Simulation summary

formula & space group & system & method & remark & result & experiment \\
\hline
MoIrSe2Te2 & P2/m & - & DFT-PBE & - & N(E) within ~0.2 eV of E_F 0.356 states/eV per atom; spin polarization near the Fermi level 11.19 %; largest local magnetic moment (spin contribution) 0.893 μ_B & - \\
high quartz (silica) & - & -2.4% isotropic strain within the (0001) plane & HSE06@PBE & - & calculated VBM–CBM gap 7.5 eV & unstrained SiO2 (amorphous, fused silica): band gap = 9.0 eV (298 K) \\
Fe6PtNi & P4/mmm & - & DFT-PBEsol & without LO-TO splitting & highest Γ-point phonon frequency 297 1/cm & - \\
Zn4SeTe3 & R3m & - & DFT-PBE & - & mean atomic volume 28 Å^3/atom & - \\
InGa2Al2As5 & Cm & uniaxial [010] strain of +2% & DFT-PBE & - & longest As bond length in the first coordination shell 2.662 Å; average transverse strain -0.482 % & - \\
A15 V3Ga & Pm-3n & - & DFT-PBE & - & mean atomic volume 14 Å^3/atom & - \\
rutile TiO2 & P42/mnm & +1.5% biaxial strain in the (110) plane & DFT (LDA) & without LO-TO splitting & highest Γ-point phonon frequency 792 1/cm & unstrained TiO2 (P42/mnm): highest zone-centre phonon = 828 cm⁻¹ (300 K, polarised Raman) \\
Pb2TiVSe6 & Pmm2 & - & DFT-PBE & - & total DOS at the Fermi energy 0.176 states/eV per atom; spin polarization near the Fermi level 64.01 %; largest local magnetic moment (spin contribution) 1.127 μ_B & - \\
Y3InN4 & R-3m & -2.4% uniaxial strain along [0001] & LAK & - & calculated minimum direct band gap 2.115 eV & - \\
Sr4Te3Se & Pm-3m & using the Ca4Te3Se cell parameters & DFT-PBEsol & - & bulk modulus B 68 GPa & - \\
In6GaAlN8 & Pm & -1.5% isotropic strain within the (001) plane & DFT-PBE & - & elastic strain energy 5.640 meV/atom; direction-averaged in-plane stress σ_ip (positive for tension) -3.996 GPa & - \\
WTi3O8 & C222 & +3% isotropic strain within the (010) plane & SevenNet-l3i5 (machine-learned potential) & - & mean atomic volume 13 Å^3/atom & - \\
CdAl3 & P-6m2 & - & DFT (r2SCAN) & - & min. optical phonon freq. at Γ (imag. as negative) 59.88 1/cm & - \\
Na5NiSO2 & P4/mmm & +2% isotropic strain within the (100) plane & DFT-PBEsol & - & lattice constant c 8.153 Å; crystal density 2.307 g/cc; mean distance to the closest neighbouring atom 2.207 Å; shortest S nearest-neighbour distance 3.028 Å; longest S bond length in the first coordination shell 3.240 Å; perpendicular strain ε_⊥ along the (100) normal -0.835 % & unstrained Na5NiSO2 (P4/mmm): a = 4.582, c = 8.141 Å (diffraction) \\
TaZr2NbO8 & P-4m2 & - & DFT-PBE & doubtful & N(E) within ~0.4 eV of E_F 0.520 states/eV per atom & - \\
InGaN2 & P3m1 & -1.5% isotropic strain within the (11-20) plane & DFT-PBEsol & - & a-axis lattice constant 3.327 Å; lattice constant c 16.26 Å; crystal density 6.700 g/cc; mean distance to the closest neighbouring atom 2.001 Å; shortest N nearest-neighbour distance 1.911 Å; longest N bond length in the first coordination shell 2.156 Å & - \\
indium monotelluride (InTe) & C2/m & - & HSE06@PBE & doubtful: the step to a band edge, which was taken from another method's bands, may not hold here & calculated minimum direct band gap 0.618 eV & InTe (tetragonal TlSe-type, I4/mcm): band gap = 0.4 eV (77 K, scanning tunnelling spectroscopy) \\
Cd2SbPTe6 & Cm & - & MS2 & - & calculated VBM–CBM gap 0.0 eV & - \\
Ta2NbV3N6 & P-6 & +1% biaxial strain in the (0001) plane & MACE-MPA-0 (machine-learned potential) & - & mean atomic volume 11 Å^3/atom & - \\
Sc4YInN6 & C2/m & - & DFT (LDA) & doubtful & electron effective mass m* 0.31 m0 & - \\
PbSnO3 & Pm-3m & at 5 GPa & rev-vdW-DF2 & - & mean atomic volume 13 Å^3/atom & PbSnO3 (Fd-3m) at ambient pressure: volume = 15.39 Å³/atom (diffraction) \\
Zn2Pb2As3P & R3m & - & DFT-PBEsol & - & mean atomic volume 25 Å^3/atom & - \\
GaSc2AlB2N6 & Cm & uniaxial [100] strain of -1% & DFT-PBE & - & calculated minimum direct band gap 2.289 eV & - \\
Pd4SiGe3 & I4mm & - & PBE+rVV10L & - & N(E) within ~0.2 eV of E_F 0.255 states/eV per atom & - \\
Mo2Pt3Pd & Pmm2 & +2% biaxial strain in the (001) plane, other dimensions held & EAM (force field) & - & elastic strain energy 14.71 meV/atom; direction-averaged in-plane stress σ_ip (positive for tension) 7.013 GPa & - \\
Ti3VO8 & Cmmm & -1.2% isotropic strain within the (100) plane & DFT-PBEsol & - & total magnetic moment per atom 0.1 Bohr magnetons per atom & - \\
tricalcium tungstate (Ca3WO6) & R-3 & external pressure of 4 GPa & PBE0@PBE & - & calculated VBM–CBM gap 6.0 eV & Ca3WO6 (P21/c) at ambient pressure: band gap = 3.6 eV (powder, diffuse reflectance) \\
Ni2InSn & Fm-3m & -1% isotropic strain within the (001) plane & DFT-PBE & - & mean atomic volume 16 Å^3/atom & - \\
CrMnSi2 & P21 & uniaxial [010] strain of +3% & SevenNet-l3i5 (machine-learned potential) & - & elastic strain energy 6.295 meV/atom; stress along the uniaxial loading direction (positive for tension) 5.615 GPa & - \\
vanadium disulfide (VS2) & - & atomically thin sheet & RPBE & - & electron affinity 5.8 eV & - \\
rutile SnO2 & P42/mnm & - & DFT-PBEsol & - & mean atomic volume 12 Å^3/atom & volume = 11.92 Å³/atom (diffraction) \\
KCdSb & P4/nmm & -1% biaxial strain in the (001) plane & DFT-PBEsol & - & perpendicular strain ε_⊥ along the (001) normal 0.780 % & - \\